{"compound": "Pt-Ni-Al compound PtNiAl2", "space_group": "Pmn21", "system": "+1% biaxial strain in the (100) plane", "method": "DFT-PBE", "average volume per atom [A^3/atom]": 14}
{"compound": "hcp Tc", "space_group": "P63/mmc", "system": "at 5 GPa", "method": "DFT-PBE", "near-Fermi-level density of states (DOS, window half-width ≈ 0.2 eV) [states/eV per atom]": 1.031, "average electron speed at the Fermi level [10⁵ m/s]": 5.242}
{"compound": "tantalum arsenide (TaAs2)", "space_group": "P6222", "observed": "TaAs2 (monoclinic, C2/m): highest zone-centre phonon = 286.3 cm⁻¹ (single crystal, 10 K, polarized Raman scattering)", "method": "PET-OMat-S (machine-learned potential)", "remark": "without LO-TO splitting", "maximum zone-center phonon frequency (no LO-TO splitting) [cm⁻¹]": 207}
{"compound": "lead tin cadmium sulfide (Pb2SnCd2S5)", "space_group": "R3m", "method": "DFT-PBEsol", "average volume per atom [A^3/atom]": 23}
{"compound": "nickel oxide (NiO)", "system": "2D slab, on the lattice of SnO", "method": "MACE-MPA-0 (machine-learned potential)", "highest Γ-point phonon frequency of the simulation cell [cm⁻¹]": 370.6}
{"compound": "ordered Hf0.5Zr0.5O2", "space_group": "Pmmn", "method": "PBE0@PBE", "computed energy band gap [eV]": 6.9}
{"compound": "gold scandium tin oxide (AuScSn2O6)", "space_group": "Pmm2", "system": "at 5 GPa", "method": "PET-MAD-S 1.6 (machine-learned potential)", "average volume per atom [A^3/atom]": 13}
{"compound": "barium titanium hafnium oxide (BaTi2HfO6)", "space_group": "R32", "method": "DFT-PBE", "average volume per atom [A^3/atom]": 13}
{"compound": "MnCuCo2Pt2Ni2", "space_group": "P4/mmm", "method": "MACE-MPA-0 (machine-learned potential)", "elastic stiffness coefficient c44 [GPa]": 112.5, "Poisson's ratio (Voigt–Reuss–Hill average)": 0.300, "longitudinal sound velocity v_l (polycrystalline) [km/s]": 4.946, "speed of sound (shear waves, polycrystal) [km/s]": 2.644, "θ_D from the mean sound velocity [K]": 376.1}
{"compound": "titanium oxide (TiO2)", "space_group": "Fd-3m", "system": "-2.25% biaxial strain in the (110) plane, other dimensions held", "observed": "unstrained TiO2 (anatase, I41/amd): hole mass = 0.8 m_e (298 K)", "method": "DFT-PBE", "remark": "doubtful", "orientationally averaged effective hole mass (harmonic average) [m_e]": 1.203}
{"compound": "SrNbAsS6", "space_group": "P312", "method": "SevenNet-0 (machine-learned potential)", "average volume per atom [A^3/atom]": 25}
{"compound": "strontium palladium arsenide (SrPd2As2)", "space_group": "I4/mmm", "system": "at 8 GPa", "method": "DFT (LDA)", "lowest zone-centre optic mode frequency (negative when imaginary) [cm⁻¹]": 54.81}
{"compound": "Ag2CO3", "space_group": "P-1", "method": "HSE06@PBE", "computed minimum direct band gap [eV]": 2.625}
{"compound": "ordered ZnGe0.5Si0.5N2", "space_group": "P21", "method": "DFT-PBE", "shortest Ge nearest-neighbour distance [Å]": 1.859, "d_max from Ge to its first coordination shell [Å]": 1.882}
{"compound": "vacancy-ordered double perovskite Cs2SnBr6", "method": "DFT-PBEsol", "remark": "doubtful", "mean electronic dielectric constant ε_∞": 3.640, "long-wavelength refractive index n_∞ averaged over polarisation directions": 1.908}
{"compound": "ordered Mo0.5W0.5N", "space_group": "P-6m2", "system": "P-6m2 order with 25% unlike pairs", "method": "LAK", "computed energy band gap [eV]": 0.0}
{"compound": "PbCdTe2", "space_group": "Pmn21", "method": "DFT-PBEsol", "bulk elastic modulus [GPa]": 15}
{"compound": "ordered In0.2Al0.8P", "space_group": "R3m", "system": "-3% uniaxial strain along [0001]", "method": "SCAN", "orientationally averaged effective hole mass (harmonic average) [m_e]": 0.408, "E_strain [meV/atom]": 9.341, "tension-positive uniaxial stress [GPa]": -4.551}
{"compound": "Ta-Co-Ag compound Ta4Co7Ag", "space_group": "C2/m", "method": "revPBE", "average volume per atom [A^3/atom]": 14}
{"compound": "antifluorite Rb2Te", "space_group": "Fm-3m", "method": "CHGNet 0.3.0 (machine-learned potential)", "G_VRH [GPa]": 3.14, "isotropic Young's modulus in the Voigt–Reuss–Hill (VRH) scheme [GPa]": 8.47, "elastic stiffness coefficient c11 [GPa]": 15.17, "elastic stiffness coefficient c12 [GPa]": 6.31, "elastic stiffness coefficient c44 [GPa]": 2.49, "Poisson's ratio (Voigt–Reuss–Hill average)": 0.348}
{"compound": "ordered Ba2Hf0.5Zr0.5NbO6", "space_group": "P4/mmm", "method": "DFT-r2SCAN", "remark": "doubtful: it includes the strain energy of another functional's geometry", "formation enthalpy [eV/atom]": -3.3}
{"compound": "WSiC2", "space_group": "P3m1", "system": "-1.2% biaxial strain in the (10-10) plane", "method": "DFT-PBE", "average volume per atom [A^3/atom]": 12}
{"compound": "barium niobium tin oxide (Ba2NbSnO6)", "space_group": "P4/mmm", "system": "at 10 GPa", "method": "DFT-PBE", "average volume per atom [A^3/atom]": 14}
{"compound": "cobalt copper germanide (CoCuGe2)", "space_group": "Pmn21", "system": "+1% biaxial strain in the (100) plane", "method": "DFT-PBEsol", "near-Fermi-level density of states (DOS, window half-width ≈ 0.2 eV) [states/eV per atom]": 0.404, "E_strain [meV/atom]": 1.148, "average in-plane stress (tensile positive) [GPa]": 1.239}
{"compound": "ordered Mg0.25Cd0.25Zn0.5Se", "space_group": "Pm", "method": "PBE+SOC", "computed energy band gap [eV]": 1.1}
{"compound": "NaLi2CuTiSe4", "space_group": "P-42m", "system": "-3% biaxial strain in the (001) plane", "method": "GLLB-SC", "remark": "doubtful", "orientationally averaged effective hole mass (harmonic average) [m_e]": 1.386}
{"compound": "AlBN2", "space_group": "Pmmn", "method": "DFT (LDA)", "computed minimum direct band gap [eV]": 3.809}
{"compound": "wurtzite AlN", "space_group": "P63mc", "system": "+0.8% biaxial strain in the (10-10) plane", "observed": "unstrained AlN (P63mc): static permittivity = 8.9 (at 1 GHz)", "method": "DFT-PBEsol", "static dielectric constant": 9}
{"compound": "indium gallium aluminum antimonide (In3GaAl2Sb6)", "space_group": "P3m1", "system": "-1.5% biaxial strain in the (11-20) plane", "method": "DFT-PBEsol", "ε_zz (z normal to the (11-20) plane) [%]": 1.150}
{"compound": "TiNbGe2Si2", "space_group": "C2", "method": "DFT-PBEsol", "shortest Ge nearest-neighbour distance [Å]": 2.560, "d_max from Ge to its first coordination shell [Å]": 3.288}
{"compound": "yttrium scandium indium antimonide (Y2Sc3InSb6)", "space_group": "Cm", "method": "PET-OMat-S (machine-learned potential)", "lowest zone-centre optic mode frequency (negative when imaginary) [cm⁻¹]": 36.34}
{"compound": "ordered Mg0.5Zn0.5O", "space_group": "P3m1", "system": "P3m1 order with 25% unlike pairs", "method": "PBE+D3(BJ)", "average volume per atom [A^3/atom]": 12}